GeTaCSn (Pmm2) by GGA-PBEsol (remark: doubtful: it includes the strain energy of another functional's geometry) => ΔEf 0.58 eV per atom
α-Fe, ε_[001] = -3.6%, uniaxial by r²SCAN => net magnetization 2.64 μB/atom [measured: unstrained Fe (Im-3m): saturation moment per atom = 2.22 μB (ground state)]
MnFe3Pd2Pt2 (P4mm), ε_[001] = -1.2%, uniaxial by GGA-PBE => cell volume per atom 14.1 A^3/atom
half-Heusler TiCoSb, -3% equibiaxial strain in (111) by GGA-PBE => E_strained − E_unstrained 24.35 meV/atom, average of the two in-plane principal stresses (tension taken as positive) -7.739 GPa
Ti2NbVO8 (Pmmm) by GGA-PBEsol (remark: doubtful: it includes the strain energy of another functional's geometry) => ΔEf -2.79 eV per atom
ScZn2Se3F (P-6m2) by PET-MAD-S 1.6 (machine-learned potential) => cell volume per atom 17.6 A^3/atom
CdZn4Te5 (I-4m2) by LDA => harmonic mean of the directional hole effective masses 0.174 m0
Pd3Al (Pm-3m) by LDA => DOS within ~0.2 eV of EF 0.785 states/eV per atom, mean magnitude of the group velocity on the Fermi surface 3.617 10⁵ m/s
MnFe2Co (P3m1) by SevenNet-0 (machine-learned potential) => ΔEf -0.05 eV per atom
tetrataenite (NiFe), +1% equibiaxial strain in (001) by GGA-PBEsol => net magnetization 1.62 μB/atom [measured: unstrained NiFe (alloy, Fm-3m): saturation moment per atom = 1.64 μB (magnetic induction)]
SrPbTi2O6 (Fm-3m) by SevenNet-0 (machine-learned potential) => ΔEf -2.75 eV per atom
TiMoCN (P3m1), ε_[0001] = -0.5%, uniaxial by SevenNet-l3i5 (machine-learned potential) => cell volume per atom 10.4 A^3/atom
La2RuAlO6 (P4/mmm) by PET-OMat-S (machine-learned potential) => elastic stiffness coefficient c44 30.35 GPa, Hill-averaged Poisson ratio 0.355, longitudinal sound velocity vl (polycrystalline) 6.133 km/s, aggregate shear-wave velocity VS 2.907 km/s, elastic-constant Debye temperature TD 427.3 K
In5PAs4 (I-4), ε_[100] = -2%, uniaxial by PET-MAD-S 1.6+D3(BJ) (machine-learned potential) => E_strained − E_unstrained 1.579 meV/atom, axial stress under uniaxial loading (tensile positive) -0.936 GPa
WMoTe4 (P-3m1) by GGA-PBE => computed lowest direct band-gap energy E_dir 0.882 eV
Si3GeN4SeO (P1) by PBE+D3(BJ) => electron effective mass m* 0.71 m0
Mg2GeSiO6 (Cc), +3.6% strain along [010], no Poisson relaxation by r²SCAN (remark: doubtful) => E_strained − E_unstrained 5.975 meV/atom
alpha-BeI2 (Ibam) by PBE0@PBE => computed bandgap energy 5.60 eV
NaLiB2F8 (Amm2) by GGA-PBEsol => computed lowest direct band-gap energy E_dir 8.353 eV
Ga2PAs (Cm) by HSEsol => computed bandgap energy 1.62 eV [measured: Ga2PAs (alloy, F-43m): band gap = 2.0 eV (300 K)]
NbWO4 (I-4m2), +2.25% strain along [100], no Poisson relaxation by LDA => mean distance to the closest neighbouring atom 1.981 Å, minimum first-shell distance around O 1.966 Å, maximum first-shell bond length around oxygen 2.125 Å
Si3C (R3m), ε_[0001] = -3%, uniaxial by GGA-PBEsol => computed bandgap energy 0.00 eV
HfS2, 2D slab by HSE06@PBE => computed lowest direct band-gap energy E_dir 3.146 eV
VWSi4 (C2/m), ε_[010] = +3%, uniaxial by r²SCAN => lattice parameter a 8.359 Å, unit cell dimension b 3.271 Å, c-axis lattice parameter 6.235 Å, mass density 7.287 g/cc, mean distance to the closest neighbouring atom 2.567 Å, minimum first-shell distance around W 2.610 Å
cubic Laves phase LaAl2 (Fd-3m) by AM05 => DOS within ~0.2 eV of EF 0.638 states/eV per atom
PtPdSi2 (Pmc21), -3% equibiaxial strain in (001) by GGA-PBE => lattice parameter a 3.452 Å, unit cell dimension b 5.916 Å, c-axis lattice parameter 5.827 Å, mass density 9.984 g/cc, mean distance to the closest neighbouring atom 2.440 Å, minimum first-shell distance around Pt 2.439 Å
TiIrGe2 (Pmn21), using the TiNiGe2 cell parameters by SCAN => DOS within ~0.2 eV of EF 0.475 states/eV per atom
Ba3W2O9 (R-3c), +2.25% [1-100]/[0001] shear strain by LDA => harmonic mean of the directional hole effective masses 3.362 m0, E_strained − E_unstrained 0.470 meV/atom, σ_shear 0.482 GPa
Ge3Sn (P-6m2) by LDA (remark: without LO-TO splitting) => highest phonon wavenumber at q = 0 (without LO–TO splitting) 280 cm-1
WMo2N3 (P-3m1) by PET-MAD-S 1.6 (machine-learned potential) => polycrystalline shear modulus in the Voigt-Reuss-Hill approximation 176.5 GPa, E_VRH 444.7 GPa, elastic stiffness coefficient c11 475.0 GPa, elastic stiffness coefficient c12 205.7 GPa, elastic stiffness coefficient c13 211.0 GPa, elastic stiffness coefficient c33 580.4 GPa
VNiF (R3m) by GGA-PBE => DOS within ~0.2 eV of EF 0.985 states/eV per atom, mean magnitude of the group velocity on the Fermi surface 2.550 10⁵ m/s
Sn2SeTe (P4/mmm), +0.75% equibiaxial strain in (100) by MACE-MPA-0 (machine-learned potential) => cell volume per atom 30.5 A^3/atom